Yb2Ge (Pnma): calculated and measured properties

Volume
- calculated, r²SCAN: 25.73 Å³/atom
- experiment: 27.43 Å³/atom (diffraction)